First-principles data

Q: What does DFT (r2SCAN) give for Ca$_2$Ga$_2$O$_5$ [Ima2, orthorhombic] (under uniaxial strain of -2.4% in the [010] direction)?
A: The V/N is 12.1 Å³ per atom.

Task: estimate the DFT (LDA) result for Hg3ZnS2Se2 [P3m1].
Answer: V/N 24.8 Å³ per atom

In the lab, unstrained TaS2 (Fmm2) shows a volume of 35.06 Å³/atom (diffraction).
Task: estimate the rev-vdW-DF2 result for 4Hb-TaS$_2$ ((0001) in-plane biaxial strain of +0.5%).
Answer: V/N 19.1 Å³ per atom

When AlAs (F-43m) is measured, the volume is 22.67 Å³/atom (diffraction).
Q: What does BLYP give for NiAs-type AlAs [P6$_3$/mmc, hexagonal]?
A: The V/N is 20.1 Å³ per atom.

Q: What does PET-MAD-S 1.6 (machine-learned potential) give for Ga$_3$AlPSb$_3$ [Pmm2, orthorhombic]?
A: The V/N is 26.6 Å³ per atom.

Q: What does hybrid DFT (HSE06) give for Ta$_2$Sn [I4/mmm, tetragonal]?
A: The V/N is 18.9 Å³ per atom.

Q: What does r2SCAN+D3(BJ)-ATM give for CAl$_4$Cl$_6$O [R3m, rhombohedral] (under an applied pressure of 1 GPa)?
A: The V/N is 24.6 Å³ per atom.

In the lab, PtS (P42/mmc) shows a volume of 18.36 Å³/atom (diffraction).
Q: What does DFT (LDA) give for PtS [F$\bar{4}$3m, cubic]?
A: The V/N is 18.8 Å³ per atom.

In the lab, C20H14N2S6 (P21/c) at ambient pressure shows a volume of 12.11 Å³/atom (271 K, diffraction).
Task: estimate the r2SCAN+D3(BJ) result for C$_{20}$H$_{14}$N$_2$S$_6$ [P2$_1$/c, monoclinic] (under an applied pressure of 4.5 GPa).
Answer: V/N 9.7 Å³ per atom

Task: estimate the MACE-MPA-0 (machine-learned potential) result for MgGaB4 [Immm].
Answer: V/N 9.5 Å³ per atom

Q: What does hybrid DFT (HSE06) give for Ru$_6$AgCu [C2/m, monoclinic]?
A: The V/N is 13.5 Å³ per atom.

Q: What does hybrid DFT (HSE06) give for Li3CrH6 [C2/m]?
A: The V/N is 8.3 Å³ per atom.